Calculated properties

* carborundum [Ama2]: HISS computed bandgap 0.0 eV [experiment: SiC (4H, P63mc): band gap = 3.25 eV (300 K)]
* RaAl2H6 [R3m]: DD-RSH-CAM computed bandgap 3.8 eV
* Ga2AlPN2 [P3m1]: HSE06 hybrid DFT computed bandgap 0.0 eV
* Ge2SnTe3S [Cm]: HSE06 hybrid DFT computed bandgap 0.0 eV
* AlB2-type TiB2 [P6/mmm]: r2SCAN+D3(BJ)-ATM computed bandgap 0.0 eV [experiment: band gap = 0 eV (a metal, no gap)]
* LiCaP [P-6m2]: HSE06 hybrid DFT computed bandgap 1.1 eV
* ThSiSe [I4/mmm], +1.5% shear, axes [110] and [001]: HSE12s computed bandgap 0.0 eV
* Ru6Ge2Si [P-6]: DFT-LDA computed bandgap 0.0 eV
* SnSTe [I212121], -2% [100] uniaxial strain: DD-RSH-CAM+SOC computed bandgap 2.1 eV
* t-zirconium oxide, +1% [100] uniaxial strain: HSE12 computed bandgap 6.2 eV [experiment: unstrained ZrO2 (tetragonal, P42/nmc): band gap = 5.8 eV]
* CdZn2HgSeTe3 [Cm], biaxially strained by +2% in the (001) plane: HSE06 hybrid DFT computed bandgap 1.1 eV
* V2WRh [P4/mmm], with the lattice vectors of Ti2WRh: BLYP computed bandgap 0.0 eV
* Rh3Sn [I4/mmm]: HSE06 hybrid DFT computed bandgap 0.0 eV
* Au2Al2SeS3 [Cm], with the lattice vectors of Au2Ga2SeS3: HSE06 hybrid DFT computed bandgap 3.0 eV
* InGa2B2Sb5 [R3m]: optB88-vdW computed bandgap 0.0 eV
* Cs2SeN2 [R-3m]: HSE06 hybrid DFT computed bandgap 2.2 eV
* Al5PBi2Sb2 [R3m]: HSE06 hybrid DFT computed bandgap 0.4 eV
* ScAuGe [F-43m], +1.6% [111] uniaxial strain: evGW0@r2SCAN computed bandgap 0.3 eV
* 4H-germanium: r2SCAN0 computed bandgap 1.4 eV
* tetragonal zinc diphosphide: HISS computed bandgap 2.5 eV [experiment: band gap = 2.21 eV (optical spectra)]
* high-pressure clinoenstatite (magnesium metasilicate) [C2/c], under 2 GPa pressure: HSE06 hybrid DFT computed bandgap 6.7 eV [experiment: MgSiO3 (enstatite, Pbca) at ambient pressure: band gap = 8.8 eV (300 K, normal-incidence specular reflectance)]
* boron nitride [Fmm2], +3% shear, axes [100] and [010]: GW (G0W0@HSE06) computed bandgap 5.5 eV [experiment: unstrained BN (hexagonal layered, P63/mmc): band gap = 6.08 eV (two-photon excitation spectroscopy)]
* Cs2HgGeSe4 [I-42m], -3.6% uniaxial strain along [110], other dimensions held: r2SCAN+rVV10+SOC computed bandgap 1.7 eV
* titanium disilicide [P21/m]: AM05 computed bandgap 0.0 eV [experiment: TiSi2 (Fddd): band gap = 0 eV (a metal, no gap)]